Computed values

According to PW91, Li5V4O8 [F-43m] (remark: not the ground state) has a magnetization M of 0.5 μB/atom. According to MACE-MPA-0+D3(BJ) (machine-learned potential), ordered Hf<sub>0.5</sub>Zr<sub>0.5</sub>O<sub>2</sub> [R-3m] has an average volume per atom of 11 Å³/atom. At the optB86b-vdW level, Cu [Fm-3m] shows an elastic constant C<sub>44</sub> of 82.38 GPa. In experiments on Cu (Fm-3m), the C44 is 75.4 GPa (fcc). At the DFT-PBEsol level, ScInAl2O6 [R3] shows a directional harmonic mean hole mass ⟨1/m<sub>h</sub>*⟩⁻¹ of 2.086 m₀. At the DFT-PBE level, lanarkite (Pb<sub>2</sub>SO<sub>5</sub>) ((001) plane strained biaxially by +2%) shows an average volume per atom of 17 Å³/atom. In experiments on unstrained Pb2SO5 (C2/m), the volume is 15.39 Å³/atom (diffraction). At the SCAN level, ordered In<sub>0.5</sub>Al<sub>0.5</sub>Sb [R3m] (ε<sub>biax</sub> = +1.5% in the (0001) plane, all other strains zero) shows an electron effective mass of 0.03 m₀. According to DFT-PBEsol, zinc metasilicate [Imm2] ((010) plane strained biaxially by -2%) has a lattice parameter a of 2.696 angstrom, a lattice parameter b of 11.01 angstrom, a cell length c of 5.750 angstrom, a ρ<sub>calc</sub> of 5.507 g cm⁻³, a mean nearest-neighbour distance of 1.813 angstrom and a d<sub>min</sub>(O–first shell) of 1.742 angstrom. When unstrained ZnSiO3 (ilmenite, R-3) is measured, the density is 5.253 g/cm³ (X-ray density, powder X-ray diffraction). According to DFT-PBEsol, Mn2GaAlSn2 [P4mm] (spins ferromagnetic) has a density of states N(E) averaged over approximately E<sub>F</sub> ± 0.4 eV of 0.573 states/eV per atom, an electron spin polarization in an energy window around E<sub>F</sub> of -5.64 % and a highest spin moment of any atom of 2.279 μ_B. According to PET-MAD-S 1.6 (machine-learned potential), the indium aluminum nitride InAl<sub>2</sub>N<sub>3</sub> [I-4m2] has an average volume per atom of 12 Å³/atom. At the MACE-MPA-0 (machine-learned potential) level, chromium mononitride [I4/mmm] (under 10 GPa) shows an average volume per atom of 8 Å³/atom. Measurements on CrN (Fm-3m) at ambient pressure find a volume of 8.92 Å³/atom (diffraction). At the DFT (r2SCAN) level, the calcium vanadium oxide Ca<sub>3</sub>VO<sub>4</sub> [Pm-3m] shows an average volume per atom of 13 Å³/atom. At the DFT (r2SCAN) level, Be<sub>2</sub>Cd<sub>3</sub>S<sub>4</sub>Te [I-4m2] shows a formation enthalpy of -0.8 eV atom⁻¹. At the PET-OMat-S+D3(BJ) (machine-learned potential) level, tantala [Pmm2] ((001) plane strained biaxially by +2.4%) shows a strain-induced change in total energy of 17.29 meV atom⁻¹ and a mean in-plane stress (negative in compression) of 9.283 GPa. According to PW91, the strontium titanium tin oxide Sr<sub>2</sub>TiSnO<sub>6</sub> [P4/m] (same cell size and shape as Sr<sub>2</sub>HfSnO<sub>6</sub>) has a directional harmonic mean hole mass ⟨1/m<sub>h</sub>*⟩⁻¹ of 1.171 m₀. At the DFT (LDA) level, manganese phosphorus triselenide [R-3] ([11-20]–[1-100] shear strain: +4.5%) shows a magnetization M of 0.0 μB/atom. According to DFT-PBEsol, CaPbP [P-6m2] has an average volume per atom of 26 Å³/atom.